Computed values

Within r²SCAN, rhombohedral C1 N4 V4 Zr1 (No. 160) (at 7.5 gigapascals) is found to have a density of electronic states g(E) within roughly 0.2 eV on either side of the Fermi level of 0.632 states/eV per atom.
Within GGA-PBE, hexagonal C2 Nb1 Ta1 (No. 187) (under biaxial strain of +1.5% in the (0001) plane, other dimensions fixed) is found to have a density of electronic states g(E) within roughly 0.2 eV on either side of the Fermi level of 0.882 states/eV per atom, an E_strain of 10.17 meV/atom and an average of the two in-plane principal stresses (tension taken as positive) of 9.088 GPa.
cubic Co1 Ru1 (No. 221) was studied in r²SCAN, where its density of electronic states g(E) within roughly 0.2 eV on either side of the Fermi level equals 1.236 states/eV per atom, its average v_F equals 4.132 10⁵ m/s, its spin polarisation near the Fermi level equals 13.88 % and its largest local spin magnetic moment μ_spin equals 2.190 μ_B.
Sc4CN3 (Pm-3m) was studied in GGA-PBEsol, where its density of electronic states g(E) within roughly 0.2 eV on either side of the Fermi level equals 0.236 states/eV per atom.
Ba2TaSnO6 (P4/mmm) (at 2.5 GPa) was studied in GGA-PBE, where its density of electronic states g(E) within roughly 0.2 eV on either side of the Fermi level equals 0.098 states/eV per atom.
cubic elemental rhodium (No. 225) (at 3 gigapascals) was studied in GGA-PBE, where its density of electronic states g(E) within roughly 0.2 eV on either side of the Fermi level equals 1.261 states/eV per atom and its average v_F equals 6.259 10⁵ m/s.
TiNbO4 (R-3m) was studied in r²SCAN, where its density of electronic states g(E) within roughly 0.2 eV on either side of the Fermi level equals 0.601 states/eV per atom, its spin polarisation near the Fermi level equals 99.94 % and its largest local spin magnetic moment μ_spin equals 0.599 μ_B.
Within GGA-PBE, La2RuAlO6 (I4/m) (+2.4% uniaxial strain along [001], other dimensions held) is found to have a density of electronic states g(E) within roughly 0.2 eV on either side of the Fermi level of 0.473 states/eV per atom, a spin polarisation near the Fermi level of -94.20 %, a largest local spin magnetic moment μ_spin of 0.567 μ_B, an E_strain of 6.576 meV/atom and a uniaxial tensile stress (negative in compression) of 7.050 GPa.
CuH4GaO4 (P2/m) was studied in PBE+D3 (remark: doubtful), where its density of electronic states g(E) within roughly 0.2 eV on either side of the Fermi level equals 0.155 states/eV per atom.
Within SCAN, rhombohedral Hf3 Mo2 N5 (No. 166) is found to have a density of electronic states g(E) within roughly 0.2 eV on either side of the Fermi level of 0.415 states/eV per atom.
rhombohedral H3 Ru1 (No. 167) (at 12 gigapascals) was studied in LDA, where its density of electronic states g(E) within roughly 0.2 eV on either side of the Fermi level equals 0.218 states/eV per atom and its largest local spin magnetic moment μ_spin equals 0.000 μ_B.
Within GGA-PBEsol, monoclinic Pd1 Pt1 Te4 (No. 12) (biaxially strained by +0.8% in the (001) plane) is found to have a density of electronic states g(E) within roughly 0.2 eV on either side of the Fermi level of 0.456 states/eV per atom, an E_strain of 0.957 meV/atom and an average of the two in-plane principal stresses (tension taken as positive) of 0.765 GPa.
tetragonal O2 Pb1 Te1 Ti1 (No. 107) was studied in r²SCAN, where its density of electronic states g(E) within roughly 0.2 eV on either side of the Fermi level equals 0.255 states/eV per atom.
α-yttrium (uniaxial [11-20] strain of +1.5%) was studied in LDA (VWN), where its density of electronic states g(E) within roughly 0.2 eV on either side of the Fermi level equals 2.009 states/eV per atom and its average v_F equals 2.566 10⁵ m/s.
Within r²SCAN, orthorhombic N3 Ta1 V1 W1 (No. 38) (uniaxial [001] strain of -1.2%) is found to have a density of electronic states g(E) within roughly 0.2 eV on either side of the Fermi level of 0.405 states/eV per atom, an E_strain of 2.667 meV/atom and a uniaxial tensile stress (negative in compression) of -7.129 GPa.
Within GGA-PBE, orthorhombic O4 Ru1 V1 (No. 65) is found to have a density of electronic states g(E) within roughly 0.2 eV on either side of the Fermi level of 0.633 states/eV per atom.
Within LDA, trigonal As1 Ga1 P2 Sb2 (No. 156) is found to have a density of electronic states g(E) within roughly 0.2 eV on either side of the Fermi level of 0.213 states/eV per atom.
Within AM05, monoclinic Ag2 Bi1 In2 (No. 8) is found to have a density of electronic states g(E) within roughly 0.2 eV on either side of the Fermi level of 0.395 states/eV per atom.
Within GGA-PBEsol, monoclinic Al1 Ga3 N2 P2 (No. 8) (-2.4% strain along the [010] axis, no transverse cell relaxation) is found to have a density of electronic states g(E) within roughly 0.2 eV on either side of the Fermi level of 0.051 states/eV per atom, an E_strain of 6.419 meV/atom and a uniaxial tensile stress (negative in compression) of -5.527 GPa.
tetragonal Nb1 O6 Sr2 Ti1 (No. 123) (biaxially strained by -1.6% in the (110) plane) was studied in GGA-PBE, where its density of electronic states g(E) within roughly 0.2 eV on either side of the Fermi level equals 0.204 states/eV per atom.
In experiments on unstrained Ni (Fm-3m), the ordered moment is 0.62 μB (for Ni, neutron scattering). Within LDA, hcp nickel (uniaxial [1-100] strain of +1.6%) is found to have a density of electronic states g(E) within roughly 0.2 eV on either side of the Fermi level of 2.009 states/eV per atom, a spin polarisation near the Fermi level of -83.29 %, a largest local spin magnetic moment μ_spin of 0.678 μ_B, an E_strain of 2.486 meV/atom and a uniaxial tensile stress (negative in compression) of 4.529 GPa.
SnAl7 (P4/mmm) (on the lattice of GaAl7) was studied in r²SCAN, where its density of electronic states g(E) within roughly 0.2 eV on either side of the Fermi level equals 0.374 states/eV per atom.
rhombohedral Nb1 S4 Ta1 (No. 160) (at 1.5 gigapascals) was studied in PBE+D3(BJ), where its density of electronic states g(E) within roughly 0.2 eV on either side of the Fermi level equals 0.785 states/eV per atom.
monoclinic Ge2 Ir1 Mo1 (No. 4) (biaxially strained by -0.8% in the (001) plane) was studied in GGA-PBE, where its density of electronic states g(E) within roughly 0.2 eV on either side of the Fermi level equals 0.629 states/eV per atom.